| Compound | Space group | experiment | Functional | Volume per atom [A^3/atom] |
|---|---|---|---|---|
| Li₃Cd₃Sn | No. 176 | - | r²SCAN | 19.5 |
| Ba₂InO₄ | No. 139 | - | r²SCAN | 16.9 |
| rhombohedral GeSe | - | GeSe (Pnma): volume 22.57 Å³/atom (diffraction) | r2SCAN+rVV10 | 22.9 |
| Hf₅Si₃N | No. 193 | - | r2SCAN+rVV10 | 16.1 |